We ran rev-vdW-DF2 on Bi2Te2S (No. 12) and found that its bulk modulus K is 32 GPa. When BZO (No. 140) is calculated with CHGNet 0.3.0 (machine-learned potential) (remark: doubtful), the bulk modulus K is 152 GPa. When Cd6Se4TeS (No. 21) is calculated with Stillinger-Weber (force field), the bulk modulus K is 53 GPa. When AgNi2Co3 (No. 187) is calculated with PBEsol, the bulk modulus K is 200 GPa. We ran MACE-MPA-0 (machine-learned potential) on CsRbNaAs (P63mc) and found that its bulk modulus K is 9 GPa. When Y4BSe3 (No. 65) is calculated with r²SCAN, the bulk modulus K is 80 GPa. When Zn3Mg3S4Se2 (No. 8) is calculated with PBEsol, the bulk modulus K is 62 GPa. We ran Stillinger-Weber (force field) on Cd4ZnSeSTe3 (No. 8) and found that its bulk modulus K is 51 GPa. We ran SevenNet-l3i5 (machine-learned potential) on Cu2Al2SeTe3 (C2) and found that its bulk modulus K is 52 GPa. We ran MACE-MPA-0 (machine-learned potential) on FeTiSi (No. 62) and found that its bulk modulus K is 164 GPa. We ran PET-MAD-S 1.6 (machine-learned potential) on ordered SnS0.2Se0.8 (No. 12) and found that its bulk modulus K is 51 GPa. When NiCu4Rh3 (No. 65) is calculated with SevenNet-l3i5 (machine-learned potential), the bulk modulus K is 174 GPa. Experiment gives CuCaO2 (P4/mmm) a bulk modulus of 96 GPa. When CuCaO2 (No. 65) is calculated with PBEsol, the bulk modulus K is 135 GPa. When LaPdSi (I41md) is calculated with PET-OMAD-S (machine-learned potential), the bulk modulus K is 95 GPa. When BiAgPd6 (No. 123) is calculated with PBEsol, the bulk modulus K is 167 GPa. We ran MACE-MPA-0 (machine-learned potential) on AlYLa2O6 (No. 14) and found that its bulk modulus K is 156 GPa. When PdNb2Zr2 (No. 139) is calculated with MACE-MPA-0 (machine-learned potential), the bulk modulus K is 132 GPa. When AgBa2O4 (No. 139) is calculated with SevenNet-l3i5 (machine-learned potential), the bulk modulus K is 76 GPa. We ran PBEsol on CoRu4 (No. 166) and found that its bulk modulus K is 305 GPa. We ran r²SCAN on PdW3 (No. 223) and found that its bulk modulus K is 297 GPa. When GaYSe2 (No. 166) is calculated with PET-OMat-S (machine-learned potential), the bulk modulus K is 38 GPa. We ran PBEsol on Ag6Cu (R-3) and found that its bulk modulus K is 123 GPa. We ran PET-OMat-S+D3(BJ) (machine-learned potential) on Cd4MgSeTe4 (No. 8) and found that its bulk modulus K is 41 GPa. We ran HSE06 on RbKN6 (I422) and found that its bulk modulus K is 19 GPa.